Y$_2$S (yttrium sulfide) (P4/nmm) | r2SCAN | density of states within about 0.2 eV of the Fermi level: 0.687 states/eV per atom | Drude plasma energy (mean over directions): 2.729 eV | Drude plasma energy (in the basal plane): 2.717 eV | Drude plasma energy (along c): 2.754 eV | resistivity times mean free path, ρλ (mean over directions): 26.92 10⁻¹⁶ Ω m² | resistivity times mean free path, ρλ (in the basal plane): 27.39 10⁻¹⁶ Ω m²
Mo-W-Ru-Ni compound Mo$_2$WRu$_3$Ni$_6$ (C2/m) | r2SCAN | lowest optical phonon at the zone centre (negative if imaginary): 85.96 cm⁻¹
Co-Nb-V compound Co$_4$Nb$_3$V (I4/mmm) | SOGGA | volume: 12.9 Å³/atom
CdO (cadmium oxide) (Pm$\bar{3}$n) | PBEsol (remark: without LO-TO splitting) | highest zone-center phonon: 544 cm-1 [measured: CdO (rocksalt, Fm-3m): highest zone-centre phonon 262 cm⁻¹ (infrared measurements)]
ordered As$_2$Se$_{1.5}$Te$_{1.5}$ (Cm) | rVV10 | formation energy: -0.06 eV/atom
InB$_3$AsPSb$_2$ (P1) | r2SCAN (remark: doubtful: the gap is so narrow that the bands may be inverted) | hole mass (harmonic mean over directions): 0.191 m_e
Sb$_4$GaNAs$_4$ (I$\bar{4}$) | PET-OMAD-S (machine-learned potential) | lowest optical phonon at the zone centre (negative if imaginary): 51.36 cm⁻¹
SrPdP (strontium palladium phosphide) (I4$_1$md) | PBEsol | density of states within about 0.2 eV of the Fermi level: 0.430 states/eV per atom | shear modulus (Hill average): 37.47 GPa | Young's modulus (Hill average): 98.12 GPa | elastic constant C11: 119.8 GPa | elastic constant C12: 55.45 GPa | elastic constant C13: 67.61 GPa
Ni-In compound Ni$_5$In (P$\bar{6}$2m) | SevenNet-0 (machine-learned potential) | formation energy: -0.04 eV/atom
δ′-NbN, under 2.5 GPa | mBEEF | volume: 10.4 Å³/atom [measured: NbN (P63/mmc) at ambient pressure: volume 10.55 Å³/atom (diffraction)]
Bi$_2$O$_2$Se (I4/mmm), under 10 GPa | PBEsol | volume: 16.6 Å³/atom [measured: Bi2O2Se (I4/mmm) at ambient pressure: volume 18.49 Å³/atom (diffraction)]
ZrGeO$_4$ (Cmmm), +0.8% equibiaxial strain in (010) | LDA | volume: 11.1 Å³/atom [measured: unstrained ZrGeO4 (I41/a): volume 10.41 Å³/atom (diffraction)]
K2NiF4-type Ca2SiO4 (I4/mmm), +4.5% shear strain between [001] and [100] | MACE-MPA-0 (machine-learned potential) (remark: without LO-TO splitting) | highest zone-center phonon: 689 cm-1
Mg$_6$ZnO$_7$ (magnesium zinc oxide) (Immm) | r2SCAN | volume: 9.3 Å³/atom
In$_2$NAs (P3m1) | PBEsol | resistivity from phonons at 300 K (in the basal plane): 50.74 μΩ cm | resistivity from phonons at 300 K (along c): 91.17 μΩ cm | electron-phonon coupling constant λ: 0.304 | electrons' mean free path at 300 K: 9.228 nm
AlB$_7$N$_8$ (P3m1), -0.5% equibiaxial strain in (0001) | mBJ | calculated smallest direct gap: 5.784 eV
ordered Mg$_{0.5}$Zn$_{0.5}$S$_{0.5}$Se$_{0.5}$ (P$\bar{4}$m2) | HSE06+BSE | refractive index at 589 nm with excitons: 2.494
Co-Ag compound CoAg$_5$ (Cmmm) | LDA (remark: not the ground state; doubtful: it includes the strain energy of another functional's geometry) | formation energy: 0.30 eV/atom
Ca-La-Co-Ni compound Ca$_2$La$_4$CoNi$_3$ (Cm) | LDA | density of states within about 0.4 eV of the Fermi level: 0.970 states/eV per atom
AuSnSb$_2$ (gold tin antimonide) (Cmmm), under 1 GPa | PBEsol | lattice constant a: 5.859 Å | lattice constant b: 8.201 Å | lattice constant c: 4.142 Å | density: 9.332 g/cm³ | mean distance to the nearest neighbour: 2.802 Å | shortest distance from Au to its first shell of neighbours: 2.759 Å
HgHfF6 (R-3) | PBEsol | density: 5.529 g/cm³ | mean distance to the nearest neighbour: 2.036 Å | lattice constant a: 5.870 Å | lattice constant c: 14.89 Å | mean distance from the F site to its 2 nearest neighbours: 2.144 Å
SrPbP (strontium lead phosphide) (P4/nmm), under 4.5 GPa | r2SCAN | lattice constant a: 4.310 Å | lattice constant c: 8.912 Å | density: 6.535 g/cm³ | mean distance to the nearest neighbour: 2.660 Å | shortest distance from Pb to its first shell of neighbours: 2.511 Å | longest distance from Pb to its first shell of neighbours: 2.511 Å
MgCN2 (R-3m), +1% uniaxial strain along [0001] | PBEsol | calculated band gap: 3.55 eV
chalcopyrite CuBSe$_2$ | r2SCAN | bulk modulus: 98 GPa
Pd-Cu-Au-Sn compound Pd$_4$CuAuSn$_4$ (C2/m) | OFR2 (remark: doubtful: it includes the strain energy of another functional's geometry) | formation energy: -0.35 eV/atom
Ag-In-Sn compound AgInSn$_2$ (P4/mmm) | r²SCAN+SOC | volume: 24.3 Å³/atom
V$_2$GeN (P6$_3$/mmc) | r2SCAN | formation energy: -0.79 eV/atom
Ba-Ag-Ga-Sn compound BaAgGaSn$_2$ (I$\bar{4}$m2) | r2SCAN | resistivity times mean free path, ρλ (along c): 47.04 10⁻¹⁶ Ω m²
BaSrNBr (R3m) | DSH | calculated smallest direct gap: 3.367 eV
Mn-Co compound MnCo (P4/mmm) | PBEsol | magnetic moment: 0.38 μB/atom
Mg-Ti-Ag compound Mg$_3$TiAg$_4$ (P4/mmm), same cell size and shape as Mg$_3$ScAg$_4$ | r2SCAN | mean distance to the nearest neighbour: 2.865 Å | mean distance from the Ti site to its 8 nearest neighbours: 2.840 Å
Li$_2$HgSiS$_3$Te (Cm) | HSE06 | formation energy: -0.85 eV/atom